Calculated properties

formula & space group & system & theory & remark & calculated electronic band gap [eV] & expt. \\
\hline
monoclinic Ge$_2$BiSe$_3$ & C2/m & - & DFT-LDA & doubtful: the gap is so narrow that the bands may be crossed or inverted & 0.14 & - \\
orthorhombic Au$_2$FeGeSe$_4$ & Pmn2$_1$ & - & r2SCAN meta-GGA & not the ground state & 0.00 & - \\
Cu2HgTiS4 & I-42m & - & TASK & - & 0.55 & - \\
triclinic Li$_2$HAsS$_4$ & P1 & - & GAM & - & 2.13 & - \\
orthorhombic MnAlSi & Pnma & - & HSEsol & - & 1.94 & - \\
hexagonal ordered GaTe$_{0.5}$Se$_{0.5}$ & P$\bar{6}$m2 & - & PBE0 & - & 1.65 & GaTe0.5Se0.5 (alloy, monoclinic, C2/m): band gap 1.8 eV (nanostructure, photoluminescence) \\
tetragonal ordered ScAs$_{0.5}$Sb$_{0.5}$ & P4/mmm & - & r2SCAN+SOC & - & 0.00 & - \\
cubic CdSnBi$_2$ & Fm$\bar{3}$m & - & N12-SX & - & 0.00 & - \\
triclinic C$_6$H$_4$INO$_2$ & P$\bar{1}$ & at 1.5 GPa & DFT-LDA & - & 2.24 & - \\
IrCoCu2Al6 & P-3m1 & P-3m1 order with 33% unlike pairs & HSEsol & - & 0.00 & - \\
trigonal Li$_2$MoF$_6$ (lithium hexafluoromolybdate(IV)) & P312 & -1.5% biaxial strain in the (0001) plane, other dimensions held & HSE06 hybrid DFT & - & 2.17 & - \\
tetragonal Mn$_2$SiSe$_4$ & I$\bar{4}$2m & - & HSE06 hybrid DFT & - & 2.86 & - \\
cubic Cs$_2$RbCoO$_6$ & Fm$\bar{3}$m & - & GGA-PBEsol & - & 0.25 & - \\
Mg2Zn4SeTe5 & P3m1 & on the lattice of Cd2Zn4SeTe5 & HSE06 hybrid DFT & - & 1.62 & - \\
Cu2AlGaSSe3 & P1 & - & HSE06 hybrid DFT & - & 1.99 & - \\
trigonal NbW$_3$S$_3$Se$_5$ & P3m1 & at 2 GPa & HSE06+D3(BJ) & - & 0.00 & - \\